First-principles data

Compound; Symmetry; System; Method; Remark; Calculated band gap [eV]; experimental value
PbCdSn₂S₄; C2/m, #12; -; PBEsol; -; 0.3; -
Ga₂NP; P3m1, #156; -1% biaxial strain parallel to (0001); PBE; -; 0.0; -
zirconium orthogermanate (ZrGeO₄); P4̄m2, #115; -; GW (G₀W₀@LDA); -; 2.2; -
LaZnAsO; P4/nmm, #129; at 4 GPa; HSE06; -; 1.2; LaZnAsO (tetragonal ZrCuSiAs-type, P4/nmm) at ambient pressure: band gap = 1.5 eV (quoted from earlier work)
Si2CGe; R3m; +1.5% uniaxial strain along [11-20]; revPBE; -; 0.0; -
Hf₃AlC; Pm3̄m, #221; lattice fixed to that of Ti₃AlC; WC; -; 0.0; -
TiSn₂S₄Se₂; P3̄m1, #164; +1.6% biaxial strain parallel to (0001); PBEsol; -; 0.2; -
YSc2InN4; Cm; -; PBE; -; 0.7; -
ZrGeSi₄N₈; Pm, #6; -; LDA; -; 2.3; -
YHg; Pm3̄m, #221; -1% biaxial strain parallel to (001); r²SCAN; -; 0.0; -
ordered Si₀.₅Ge₀.₅; P6₃mc, #186; -3% biaxial strain parallel to (112̄0); HSE06; doubtful: the step to a band edge, which was taken from another method's bands, may not hold here; 0.2; Si0.5Ge0.5 (alloy, amorphous): optical gap = 1.43 eV (film, hydrogenated a-Si,Ge:H, about 50 at.% Ge, magnetron sputtered, Tauc plot)
Ba₃ZrTi₂O₉; Pmm2, #25; uniaxial [010] strain of -1.6%; PBEsol; -; 2.2; -